First-principles data

* SiO2 (space group No. 72): rigid-ion Morse (force field) volume 12.1 Å³ per atom [observed: SiO2 (P3221): volume 13.03 Å³/atom (diffraction)]
* TeSbI (space group No. 156): PET-MAD-S 1.6+D3(BJ) (machine-learned potential) volume 36.1 Å³ per atom [observed: TeSbI (C2/m): volume 34.63 Å³/atom (diffraction)]
* CsZnGaF6 (space group P312): r2SCAN volume 17.5 Å³ per atom
* ordered La2Pt2Mg0.5Cd0.5 (space group No. 12): SG4 volume 23.1 Å³ per atom
* PbZr2O2 (space group No. 139): MACE-MPA-0 (machine-learned potential) volume 16.2 Å³ per atom
* ZnCuTiMg (space group No. 216): r2SCAN volume 15.1 Å³ per atom
* YScLi2Se4 (space group No. 10): PBEsol volume 21.1 Å³ per atom
* InHg2AgSe4 (space group No. 121), -3% equibiaxial strain in (001): PET-MAD-S 1.6 (machine-learned potential) volume 28.4 Å³ per atom
* AlRbF4 (space group No. 123): BEEF-vdW volume 15.1 Å³ per atom [observed: volume 14.07 Å³/atom (diffraction)]
* TaVCu6Zn4 (space group I4/mmm): MACE-MPA-0 (machine-learned potential) volume 13.2 Å³ per atom
* ordered Cd0.5Hg0.5Se0.5S0.5 (space group No. 9): WC volume 27.0 Å³ per atom
* PtAl (space group C2/m): PBEsol volume 14.5 Å³ per atom